Calculated properties

Calculations on FeCo9Pd2 (P3m1) (fixed FeCo9Ni2 cell) with HSE06 (remark: doubtful: the cell isn't fully relaxed) yield a calculated Eg of 0.00 eV.

Calculations on BaTa3O8 (C2/m) with PBEsol yield a cell volume per atom of 17.4 Å3/atom.

Calculations on Cs4RbAuO2Te (P4/mmm) with TASK (remark: doubtful) yield a mh* (harmonic average over directions) of 2.129 m0.

With PBE0, we obtain for CsSiS3 (P-1) a calculated lowest direct bandgap of 4.220 eV.

Calculations on ScPt5Sb (P4/mmm) with HSE06 yield a ΔHf of -0.95 eV/atom.

With HSE06, we obtain for MnCo3Pd2Ni2 (P-4m2) (remark: doubtful: it includes the strain energy of another functional's geometry) a ΔHf of -0.20 eV/atom.

Calculations on Zr2SnS6 (P-3m1) (-3.6% biaxial strain in the (0001) plane) with r2SCAN+D3(BJ) yield a me* of 0.49 m0.

Calculations on MoNiAg2Al6 (Amm2) ([100] axis strained uniaxially by -3%) with HSE06 yield a calculated Eg of 0.00 eV.

With LDA, we obtain for ordered GeSe0.5Te0.5 (Cm) ((001) biaxial strain, ε = -1.5%) (remark: doubtful: the gap is so narrow that the bands may be crossed or inverted) a calculated Eg of 0.12 eV.

With LDA, we obtain for Mn7CuO8 (P4/mmm) (remark: not the ground state) a mean density of states in a window of roughly ±0.4 eV centred on EF of 0.391 states/eV per atom, a spin polarization around the Fermi energy of 37.85 % and a maximum local spin moment of 4.615 μB.

With r2SCAN, we obtain for BaP3 (P2_1/c) a ΔHf of -0.82 eV/atom.

Calculations on Ga6AlPSb6 (Imm2) (-3% equibiaxial strain in (001), other strain components zero) with r2SCAN yield a calculated Eg of 0.65 eV.

Calculations on Ni6Cu2SnPb11 (Pm) with SOGGA11 yield a mean density of states in a window of roughly ±0.4 eV centred on EF of 0.517 states/eV per atom.

With r2SCAN+rVV10, we obtain for VPt2Se5Te (P3m1) a frequency of the lowest Γ-point optical mode (negative values denote imaginary frequencies) of 23.17 cm^-1.

Calculations on BaCr2O5 (Pmmn) (+1.5% uniaxial strain along [001]) with r2SCAN+rVV10 yield a net magnetic moment μ of 0.00 μB/atom.

Calculations on FeO (P6_3mc) (fixed CoO cell) with PBEsol (remark: doubtful) yield a net magnetic moment μ of 1.48 μB/atom.

Calculations on BaPb2O3 (C2/c) (at 2 GPa) with r2SCAN yield a strong-absorption onset (α = 10 μm⁻¹) of 2.843 eV, an optical reflectance for 589 nm light of 20.16 %, a refractive index at a wavelength of 589 nm of 2.630, a k (589 nm) of 0.006, a refractive index at a wavelength of 193 nm of 1.710 and a k (193 nm) of 1.438.

Calculations on GaBr2I (C2/m) with MACE-MPA-0+D3(BJ) (machine-learned potential) yield a ΔHf of -0.96 eV/atom.

With r2SCAN+D3(BJ), we obtain for ordered Bi2S1.5Te1.5 (Cm) ((0001) biaxial strain, ε = -3%) a calculated Eg of 0.68 eV. When unstrained Bi2S1.5Te1.5 (alloy, R-3m) is measured, the band gap is 0.2 eV (ARPES at 10-80 K).

Calculations on HgB2C8N8 (P-3m1) (at p = 0.5 GPa) with HSE06+D3 yield a lattice parameter a of 7.775 Å, a lattice parameter c of 5.889 Å, a density of 2.318 g cm⁻³, an avg. NN distance rNN of 1.258 Å, a distance from carbon to the closest atom in its first coordination shell of 1.149 Å and a maximum first-shell bond length around carbon of 1.152 Å. When HgB2C8N8 (P-3m1) at ambient pressure is measured, a = 7.817, c = 6.017 Å.

With LDA, we obtain for Na2GaBO4 (I-4) a cell volume per atom of 10.4 Å3/atom.

With PET-OMat-S+D3(BJ) (machine-learned potential), we obtain for C2F6Se (P2_1/m) (at p = 3 GPa) a cell volume per atom of 12.8 Å3/atom.

Calculations on Co4N (Pm-3m) (+1.5% biaxial strain in the (001) plane) with PBEsol+DMFT yield a max. long-lived d moment (PM state) of 1.751 μB and a max. instantaneous d moment of 1.928 μB.

With r2SCAN, we obtain for tungsten bronze K2LaNb5O15 ((001) biaxial strain, ε = -1.2%) a strain component in the direction normal to (001) of 0.506 %.

With PBEsol, we obtain for Mg4TiSnO8 (P-1) (-1.5% biaxial strain in the (001) plane, other dimensions held) (remark: doubtful) a mh* (harmonic average over directions) of 2.071 m0.

Calculations on ordered Mg0.5Zn0.5S (P3m1) with rMS-RPBEl yield a ΔHf of -1.05 eV/atom.

Calculations on C14N2H6TeSe (P1) with LDA yield a calculated lowest direct bandgap of 1.575 eV.

Calculations on FrKLaAgCl6 (F-43m) with r2SCAN yield a strong-absorption onset (α = 10 μm⁻¹) of 5.176 eV, an optical reflectance for 589 nm light of 8.066 %, a refractive index at a wavelength of 589 nm of 1.793, a k (589 nm) of 0.000, a refractive index at a wavelength of 193 nm of 2.601 and a k (193 nm) of 0.776.

With r2SCAN, we obtain for Mg4InSe5 (I4/mmm) a ΔHf of -1.25 eV/atom.

Calculations on Co2Fe2PtNi3 (I4mm) with r2SCAN yield a ΔHf of -0.11 eV/atom.

Calculations on CaFeOTe (Cmcm) with GAM yield a net magnetic moment μ of 0.00 μB/atom.

Calculations on B2 CoGa (Pm-3m) ((111) biaxial strain, ε = +0.75%) with AM05 yield a cell volume per atom of 11.5 Å3/atom. Experiment gives unstrained CoGa (Pm-3m) a volume of 11.92 Å³/atom (diffraction).